| Formula | Symmetry | Case | Method | Calculated smallest direct gap [eV] | observed |
|---|---|---|---|---|---|
| trigonal GaBPSb | No. 156 | - | GW (G0W0@PBEsol) | 1.516 | - |
| trigonal BaMg2P2 | No. 164 | - | GW (G0W0@PBEsol) | 2.502 | - |
| tetragonal In2AlP3 | No. 119 | - | PBE0@PBE | 2.803 | - |
| tetragonal K2PdBr4 | No. 123 | at the lattice parameters of K2PdCl4 | DFT (PBEsol) | 0.987 | unstrained K2PdBr4 (P4/mmm): optical gap = 1.82 eV (single crystal, 8 K, optical absorption) |